{"formula": "monoclinic ScInCS", "sg": "P2/m, No. 10", "xc": "r2SCAN", "cell volume per atom [Å³ per atom]": 16.1}
{"formula": "hexagonal Na₃Ba₃As₂Bi", "sg": "P6̄2m, No. 189", "case": "at 4.5 gigapascals", "xc": "HSE06", "cell volume per atom [Å³ per atom]": 28.6}
{"formula": "Ag2TiS3", "sg": "Cc", "xc": "PET-OMat-S (machine-learned potential)", "cell volume per atom [Å³ per atom]": 23.0}
{"formula": "orthorhombic BaLaCuS₂Se", "sg": "Cmcm, No. 63", "xc": "r2SCAN", "cell volume per atom [Å³ per atom]": 26.7}
{"formula": "tetragonal Cu₂Al₅", "sg": "I4/mmm, No. 139", "case": "(100) plane strained biaxially by -1.5%", "xc": "SevenNet-0 (machine-learned potential)", "cell volume per atom [Å³ per atom]": 14.9}
{"formula": "orthorhombic CaLaPt₂Si₄", "sg": "Amm2, No. 38", "xc": "r2SCAN+rVV10", "cell volume per atom [Å³ per atom]": 19.0}
{"formula": "monoclinic CuCd₂ScTe₄", "sg": "C2, No. 5", "xc": "PET-OMAD-S (machine-learned potential)", "cell volume per atom [Å³ per atom]": 31.8}
{"formula": "tetragonal AgZn₂AlTe₄", "sg": "I4̄2m, No. 121", "xc": "r2SCAN+rVV10", "cell volume per atom [Å³ per atom]": 29.2}
{"formula": "Ba3SrFe2Se9", "sg": "P3m1", "case": "at 1.5 GPa", "xc": "r2SCAN", "remark": "not the ground state", "cell volume per atom [Å³ per atom]": 28.5}
{"formula": "tetragonal Pd₇PbP₂", "sg": "I4/mmm, No. 139", "case": "(001) plane strained biaxially by -1.2%", "xc": "PET-OMat-S (machine-learned potential)", "cell volume per atom [Å³ per atom]": 16.1}
{"formula": "Pt2NiAgAl6", "sg": "P3m1", "xc": "r2SCAN", "cell volume per atom [Å³ per atom]": 15.7}
{"formula": "tetragonal Tl₂ZnF₄", "sg": "I4/mmm, No. 139", "xc": "PET-MAD-S 1.6 (machine-learned potential)", "cell volume per atom [Å³ per atom]": 16.7}
{"formula": "monoclinic AlSBr", "sg": "C2/m, No. 12", "xc": "r2SCAN+D3(BJ)", "cell volume per atom [Å³ per atom]": 25.9}
{"formula": "rhombohedral AlGa", "sg": "R3̄m, No. 166", "xc": "HSE06", "cell volume per atom [Å³ per atom]": 17.1}
{"formula": "rock-salt lutetium bismuthide", "sg": "Fm3̄m, No. 225", "case": "under uniaxial strain of -1.5% in the [001] direction", "xc": "rev-vdW-DF2", "cell volume per atom [Å³ per atom]": 29.6}
{"formula": "orthorhombic FeCo₃", "sg": "Pmmn, No. 59", "xc": "PET-OMat-S (machine-learned potential)", "cell volume per atom [Å³ per atom]": 11.0}
{"formula": "hexagonal silica", "sg": "P6₃22, No. 182", "case": "under uniaxial strain of -1% in the [11̄00] direction", "xc": "non-SCC DFTB (tight binding)", "cell volume per atom [Å³ per atom]": 14.6, "measured": "unstrained SiO2 (P3221): volume = 12.56 Å³/atom (diffraction)"}
{"formula": "orthorhombic NbCu₂CoAl₂", "sg": "Pmma, No. 51", "xc": "PBEsol", "cell volume per atom [Å³ per atom]": 12.9}
{"formula": "orthorhombic In₆PAs₅", "sg": "C222, No. 21", "xc": "PBEsol", "cell volume per atom [Å³ per atom]": 27.6}
{"formula": "Mg2Ni2Si3", "sg": "C2/m", "case": "-1% uniaxial strain along [100]", "xc": "r2SCAN", "cell volume per atom [Å³ per atom]": 13.8}
{"formula": "triclinic HfPtS₄", "sg": "P1, No. 1", "case": "at 1.5 gigapascals", "xc": "rev-vdW-DF2", "cell volume per atom [Å³ per atom]": 19.7}
{"formula": "rhombohedral HfTaC₂", "sg": "R3̄m, No. 166", "case": "(101̄0) plane strained biaxially by -2%", "xc": "rev-vdW-DF2", "cell volume per atom [Å³ per atom]": 11.2}
{"formula": "hexagonal MoCoGaC", "sg": "P6̄m2, No. 187", "xc": "r2SCAN+rVV10", "cell volume per atom [Å³ per atom]": 11.7}
{"formula": "rhombohedral lanthanum yttrium oxide", "sg": "R3̄, No. 148", "case": "at 9 gigapascals", "xc": "SCAN+rVV10", "cell volume per atom [Å³ per atom]": 14.8}